Relaxed structures from a DFT study of rutile GeO2 (P42/mnm) with Ce on 2.08% of the Ge sites (7.5×10²⁰ cm⁻³); periodic array of neutral dopants, at the undoped r2SCAN lattice

They can include metastable forms, forms that only their symmetry keeps from distorting, and reference structures, such as a clean host or a free molecule. Many lattices were held, and may come from another functional.

A doped cell (1 Ce, 47 Ge and 96 O atoms), relaxed in r2SCAN on the undoped crystal's lattice:
144
Lattice="8.8233 0 8.6103 0 8.8233 8.6103 0 -8.8233 8.6103" pbc="T T T"
Ce 0 0 0
O 1.366 1.366 2.888
Ge 0 0 2.995
Ge 2.215 -2.215 4.322
O 3.542 0.847 4.305
Ge 2.199 2.199 4.32
O 0.847 3.542 4.305
O 0.862 -0.862 4.382
O 1.349 -3.067 5.749
O 3.067 -1.349 5.749
Ge 4.408 0.005 5.736
Ge 0.005 4.408 5.736
Ge 0 0 5.793
O 1.352 1.352 5.764
O 0.867 -5.26 7.162
O 3.553 -3.553 7.159
Ge 2.215 -2.215 7.178
O 0.862 -0.862 7.197
O 5.26 -0.867 7.162
O 3.568 0.865 7.185
Ge 2.21 2.21 7.182
O 0.865 3.568 7.185
O 1.502 -7.321 8.61
O 3.124 -5.7 8.61
Ge 0.009 -4.42 8.61
Ge 4.412 -4.412 8.61
O 1.356 -3.07 8.61
O 5.7 -3.124 8.61
O 7.321 -1.502 8.61
O 3.07 -1.356 8.61
Ge 0 0 8.61
Ge 4.42 -0.009 8.61
O 5.829 1.303 8.61
O 1.354 1.354 8.61
O 3.07 3.07 8.61
Ge 4.412 4.412 8.61
O 1.303 5.829 8.61
Ge 2.215 -2.215 10.042
O 0.862 -0.862 10.023
O 3.568 0.865 10.036
Ge 2.21 2.21 10.038
O 0.865 3.568 10.036
O 5.265 3.558 10.038
O 3.558 5.265 10.038
Ge 2.27 -6.553 10.074
O 0.867 -5.26 10.058
O 3.553 -3.553 10.061
Ge 6.553 -2.27 10.074
O 5.26 -0.867 10.058
Ge 6.595 2.229 10.085
Ge 2.229 6.595 10.085
O 7.898 0.925 10.316
O 0.925 7.899 10.316
Ge 0 0 11.427
O 3.078 -5.745 11.509
Ge 4.412 -4.412 11.485
O 1.349 -3.067 11.472
O 5.745 -3.078 11.509
O 7.458 -1.366 11.498
O 3.067 -1.349 11.472
Ge 4.408 0.005 11.484
O 1.352 1.352 11.456
O 5.706 1.388 11.512
O 3.065 3.065 11.475
O 7.435 3.117 11.512
Ge 0.005 4.408 11.484
Ge 4.412 4.412 11.49
O 1.388 5.706 11.512
O 5.758 5.758 11.475
O 3.117 7.435 11.512
O 0.862 -0.862 12.838
Ge 6.608 -6.608 12.898
O 5.265 -5.265 12.911
O 3.559 -3.559 12.911
O 7.976 -3.542 12.915
Ge 2.215 -2.215 12.898
Ge 6.624 -2.199 12.93
O 5.281 -0.847 12.915
O 3.542 0.847 12.916
Ge 2.199 2.199 12.901
Ge 6.608 2.215 12.933
O 0.847 3.542 12.916
O 5.265 3.559 12.919
O 3.559 5.265 12.919
O 7.961 0.862 12.993
Ge 0 0 14.226
O 5.706 -7.435 14.319
O 7.435 -5.706 14.319
Ge 4.412 -4.412 14.34
Ge 8.818 -4.408 14.346
O 1.388 -3.117 14.319
O 3.117 -1.388 14.319
Ge 4.415 -0.005 14.346
O 1.366 1.366 14.333
O 3.078 3.078 14.322
Ge 4.412 4.412 14.346
O 5.745 5.745 14.322
O 3.065 -5.758 14.355
O 5.758 -3.065 14.355
O 7.471 -1.352 14.375
O 5.756 1.349 14.359
O 7.474 3.067 14.359
O 7.898 -7.898 15.514
O 0.925 -0.925 15.514
Ge 6.595 -6.595 15.746
Ge 2.229 -2.229 15.746
O 5.265 -5.265 15.793
O 3.558 -3.558 15.793
O 7.959 -3.568 15.795
Ge 6.613 -2.21 15.792
O 5.255 -0.865 15.795
O 3.563 0.867 15.773
O 7.962 0.862 15.808
Ge 6.608 2.215 15.789
Ge 2.27 2.27 15.757
O 5.27 3.553 15.769
O 7.956 5.26 15.773
Ge 6.553 6.553 15.757
O 7.52 -5.829 17.221
O 5.754 -3.07 17.221
O 7.47 -1.354 17.221
O 2.994 -1.303 17.221
Ge 4.404 0.009 17.221
O 5.753 1.356 17.221
O 7.468 3.07 17.221
Ge 8.815 4.42 17.221
O 7.959 -3.568 18.646
Ge 6.613 -2.21 18.649
O 5.255 -0.865 18.646
O 7.962 0.862 18.633
O 3.563 0.867 18.668
Ge 6.608 2.215 18.652
O 5.27 3.553 18.672
O 7.956 5.26 18.668
Ge 8.818 -4.408 20.095
O 7.471 -1.352 20.066
Ge 4.415 -0.005 20.095
O 5.756 1.349 20.082
O 7.474 3.067 20.082
O 7.961 0.862 21.448
O 7.976 -3.542 21.526
Ge 6.624 -2.199 21.511
O 5.281 -0.847 21.526
O 7.458 -1.366 22.943

A doped cell (1 Ce, 47 Ge and 96 O atoms), relaxed in r2SCAN on the undoped crystal's lattice:
144
Lattice="8.8233 0 8.6103 0 8.8233 8.6103 0 -8.8233 8.6103" pbc="T T T"
O 1.36 1.371 2.888
Ge 2.213 -2.213 4.325
O 3.542 0.849 4.305
Ge 2.198 2.201 4.319
O 0.846 3.542 4.305
O 0.858 -0.858 4.382
O 1.348 -3.065 5.749
O 3.065 -1.348 5.749
Ge 4.407 0.006 5.736
Ge 0.004 4.408 5.736
Ge 0.001 -0.001 5.793
O 1.349 1.356 5.764
O 0.868 -5.251 7.162
O 3.552 -3.552 7.16
Ge 2.213 -2.213 7.179
O 0.86 -0.86 7.198
O 5.251 -0.868 7.162
O 3.564 0.865 7.182
Ge 2.21 2.21 7.182
O 0.865 3.574 7.188
O 1.474 -7.302 8.61
Ge 0.004 -4.417 8.61
Ge 4.411 -4.411 8.61
O 1.353 -3.068 8.61
O 7.302 -1.474 8.61
O 3.068 -1.353 8.61
Ge 4.417 -0.004 8.61
O 5.81 1.314 8.61
O 1.351 1.357 8.61
O 3.072 3.067 8.61
Ge 4.433 4.39 8.61
O 1.291 5.851 8.61
Ce 0.119 8.705 8.61
Ge 2.213 -2.213 10.041
O 0.86 -0.86 10.023
O 3.564 0.865 10.038
Ge 2.21 2.21 10.039
O 5.275 3.548 10.044
O 0.865 3.574 10.033
O 3.568 5.255 10.031
Ge 2.261 -6.548 10.072
O 0.868 -5.251 10.058
O 3.552 -3.552 10.06
Ge 6.548 -2.261 10.072
O 5.251 -0.868 10.058
Ge 6.617 2.206 10.075
Ge 2.25 6.573 10.095
O 7.924 0.899 10.26
O 0.949 7.874 10.37
Ge 0.001 -0.001 11.428
O 3.078 -5.746 11.508
Ge 4.411 -4.411 11.485
O 1.348 -3.065 11.472
O 5.746 -3.078 11.508
O 7.452 -1.36 11.498
O 3.065 -1.348 11.472
Ge 4.407 0.006 11.484
O 1.349 1.356 11.457
O 5.722 1.376 11.506
O 3.066 3.065 11.475
O 7.448 3.101 11.506
Ge 0.004 4.408 11.484
Ge 4.419 4.405 11.49
O 1.401 5.69 11.517
O 5.758 5.758 11.475
O 3.133 7.422 11.517
Ge 8.811 0.012 11.603
O 0.858 -0.858 12.839
Ge 6.608 -6.608 12.901
O 5.269 -5.269 12.911
O 3.562 -3.562 12.911
O 7.974 -3.542 12.915
Ge 2.213 -2.213 12.895
Ge 6.622 -2.198 12.929
O 5.281 -0.846 12.915
O 3.542 0.849 12.916
Ge 2.198 2.201 12.902
Ge 6.608 2.215 12.93
O 0.846 3.542 12.916
O 5.269 3.555 12.92
O 3.562 5.261 12.92
O 7.958 0.866 12.991
O 5.722 -7.448 14.324
O 7.448 -5.722 14.324
Ge 4.419 -4.419 14.341
Ge 8.817 -4.407 14.346
O 1.401 -3.133 14.313
O 3.133 -1.401 14.313
Ge 4.415 -0.004 14.347
O 1.36 1.371 14.333
O 3.078 3.078 14.323
Ge 4.411 4.412 14.346
O 5.746 5.745 14.323
O 3.066 -5.758 14.355
O 5.758 -3.066 14.355
O 7.468 -1.349 14.374
O 5.755 1.35 14.36
O 7.473 3.068 14.36
O 0.949 -0.949 15.461
O 7.924 -7.924 15.571
Ge 2.25 -2.25 15.735
Ge 6.617 -6.617 15.756
O 5.275 -5.275 15.786
O 3.568 -3.568 15.8
O 7.958 -3.564 15.792
Ge 6.613 -2.21 15.792
O 5.25 -0.865 15.798
O 3.554 0.866 15.773
O 7.961 0.863 15.807
Ge 6.607 2.216 15.787
Ge 2.261 2.275 15.758
O 5.27 3.554 15.77
O 7.958 5.269 15.773
Ge 6.548 6.562 15.758
O 7.51 -5.81 17.221
O 5.756 -3.072 17.221
O 7.467 -1.351 17.221
O 2.973 -1.291 17.221
Ge 4.402 0.015 17.221
Ge 8.822 0.002 17.221
O 5.75 1.358 17.221
O 3.124 3.121 17.221
O 7.466 3.073 17.221
Ge 8.809 4.421 17.221
O 5.703 5.7 17.221
O 7.958 -3.564 18.649
Ge 6.613 -2.21 18.649
O 5.25 -0.865 18.643
O 7.961 0.863 18.634
O 3.554 0.866 18.668
Ge 6.607 2.216 18.654
O 5.27 3.554 18.671
O 7.958 5.269 18.668
Ge 8.817 -4.407 20.095
O 7.468 -1.349 20.067
Ge 4.415 -0.004 20.094
O 5.755 1.35 20.081
O 7.473 3.068 20.081
O 7.958 0.866 21.45
O 7.974 -3.542 21.526
Ge 6.622 -2.198 21.512
O 5.281 -0.846 21.526
Ge 8.811 0.012 22.838
O 7.452 -1.36 22.943
